Calculated properties

Task: estimate the DFT (PBE) result for the (001) CoPd surface in #227 (d_slab = 7.5 Å).
Answer: total magnetic moment per atom 1.1 Bohr magnetons per atom

Q: What does MACE-MPA-0 (machine-learned potential) give for a neutral interstitial O atom (O(i)) in lanthanum hexaboride (LaB6) in #221 (28-site supercell, μ_B at the B-rich limit)?
A: The defect formation energy is -0.5 eV.

Q: What does HSE06@PBE give for the (110) surface of C in Fd-3m (8.8 Å film, hydrogen-capped)?
A: The calculated Eg^dir is 2.841 eV.
In experiments on bulk C (diamond, Fd-3m), the smallest direct gap is 7.12 eV (natural diamond, onset of direct absorption, optical absorption).

Q: What does GFN1-xTB (tight binding) give for In2Ga2N3As in Cm?
A: The volume is 17 Å3/atom.

Q: What does PET-MAD-S 1.6 (machine-learned potential) give for a neutral In interstitial (In(i)) in InGa3Sb4 in #215 (32-atom cell, chemical potentials of the pure elements)?
A: The defect formation energy is 1.6 eV.

Task: estimate the LDA (VWN) result for the (001) TaNb2 surface in #69 (d_slab = 14.0 Å).
Answer: density of states within about 0.2 eV of the Fermi energy 1.359 states/eV per atom

Q: What does DFT (r2SCAN) give for Ga-site Al (AlGa) (6-fold site) in α-Ga4GeO8 (1 out of 8)?
A: The substitutional energy is -3.1 eV.

Task: estimate the MACE-MPA-0 (machine-learned potential) result for FeCoNi in #10.
Answer: min. optical phonon freq. at Γ (imag. as negative) 80.49 cm^-1

Q: What does HSE06@PBE give for an ultrathin sheet of palladium(II) selenite (PdSeO3) in #11 (1 ML)?
A: The calculated Eg^dir is 2.834 eV.

Q: What does DFT (PBEsol) give for the (100) PdSeS surface in #29 (d_slab = 5.7 Å)?
A: The γ_surf is 0.8 J/m².

Task: estimate the DFT-LDA result for a neutral B interstitial in Ti3CN2 in P-3m1 (24-atom cell, from the pure elements) (remark: doubtful: it includes the strain energy of another functional's geometry).
Answer: defect formation energy 2.6 eV

Task: estimate the BLYP result for the (11-20) surface of Pb4S2SeTe in R3m (11.0 Å film).
Answer: ionization energy 4.3 eV

Q: What does DFT (PBE) give for the (111) pyrite-type magnesium ditelluride surface (d_slab = 4.1 Å)?
A: The γ_surf is 0.7 J/m².

Task: estimate the DFT-LDA result for a neutral Si antisite on the Pd site (SiPd) in PtPdSi2 in #26 (biaxial ε∥ = -2%, (001) plane in the ordered lattice's basis, cell size 32 atoms, μi at pure-element values) (remark: doubtful: it includes the strain energy of another functional's geometry).
Answer: defect formation energy 2.9 eV

Q: What does DFT (PBEsol) give for strontium tin oxide (SrSnO3) in #74?
A: The a is 5.718 Å, the lattice parameter b is 8.055 Å, the lattice parameter c is 5.773 Å, the mass per unit volume is 6.354 g/cm^3, the mean nearest-neighbour (NN) spacing is 2.147 Å and the avg. distance from Sr to its 5 NNs is 2.568 Å.
Experimentally, SrSnO3 (orthorhombic, Pnma) has a density of 6.56 g/cm³ (powder, X-ray density).

Q: What does DFT (PBE) give for a neutral Si antisite on the C site (SiC) (site 3 of 4) in C2Si in #156 (biaxial ε∥ = -1.2% in (0001) ({111} in cubic indices), 24 atoms/cell, Si-rich chemical potentials)?
A: The defect formation energy is 6.5 eV.

Q: What does PBE0@PBE give for an ultrathin sheet of PbSnBr4 in #12 (1 ML)?
A: The ionization energy is 7.4 eV.

Q: What does DFT-LDA give for SnSb2Te4 in #166?
A: The E_f is -0.2 eV/atom.
As measured, it has a formation enthalpy of -143.6 kJ/mol, or -0.2126 eV/atom (powder, 298 K, EMF of concentration cells).

Task: estimate the DFT (r2SCAN) result for In3Ga3PAs5 in #25.
Answer: a 4.135 Å, lattice parameter b 12.38 Å and lattice parameter c 5.876 Å

Task: estimate the DFT (PBEsol) result for rh-diindium trioxide.
Answer: volume 13 Å3/atom
In experiments on it, the volume is 12.61 Å³/atom (diffraction).

Q: What does DFT (PBE) give for a neutral Ti antisite on the Mo site (TiMo) in MoTi in #221 (32 atoms per supercell)?
A: The density of states within about 0.4 eV of the Fermi energy is 1.448 states/eV per atom.

Task: estimate the DFT (r2SCAN) result for Ge2BiSb3Te8 in #6.
Answer: avg. distance from Ge to its 6 NNs 2.997 Å

Q: What does DFT (PBE) give for a (11-20)-oriented film of titanium (Ti) (roughly 7 Å in thickness, outermost Ti sites occupied by Ta)?
A: The calculated electronic band gap is 0.0 eV.

Task: estimate the DFT-LDA result for antipolar orthorhombic zirconium(IV) oxide (remark: doubtful: it includes the strain energy of another functional's geometry).
Answer: E_f -3.8 eV/atom
As measured, ZrO2 (monoclinic, P21/c) has a formation enthalpy of -261.5 kcal/mol (298 K).

Q: What does DFT-LDA give for a neutral missing Te atom (VTe) (next to 3 Sb) in a sheet of SnScSbTe4 (28-atom cell, chemical potentials of the pure elements)?
A: The defect formation energy is 1.5 eV.

Task: estimate the DFT (r2SCAN) result for Al-site Sn (SnAl) in In2AlAsSb2 in #156 (1 out of 4).
Answer: a 4.487 Å, lattice parameter c 10.90 Å, average bond length at the dopant site (4 nearest neighbors) 2.845 Å and lattice volume change on a per-atom basis 2.318 %

Task: estimate the DFT (PBEsol) result for a neutral interstitial H atom (H(i)) in In4GaP2Sb3 in #8 (30-atom cell, chemical potentials of the pure elements) (remark: doubtful: it includes the strain energy of another functional's geometry).
Answer: defect formation energy 0.8 eV

Q: What does rev-vdW-DF2 give for GeSb2Se2Te2 in #160?
A: The calculated Eg^dir is 0.387 eV.

Task: estimate the DFT (PBE) result for a (111) film of La3Mg (about 12 Å thick, with Y for the outermost La).
Answer: calculated electronic band gap 0.0 eV

Q: What does DFT-LDA give for a neutral interstitial B atom (B(i)) in TaNbC2 in #187 (48 atoms per supercell)?
A: The density of states within about 0.4 eV of the Fermi energy is 0.356 states/eV per atom.

Task: estimate the DFT (PBE) result for a neutral missing C atom (VC) (4-fold site) in TaSiC2 in #186 (32 atoms per supercell).
Answer: density of states within about 0.4 eV of the Fermi energy 0.308 states/eV per atom

Q: What does DFT (PBEsol) give for the (100) ZrTa2 surface in #139 (d_slab = 8.4 Å)?
A: The density of states within about 0.2 eV of the Fermi energy is 1.356 states/eV per atom.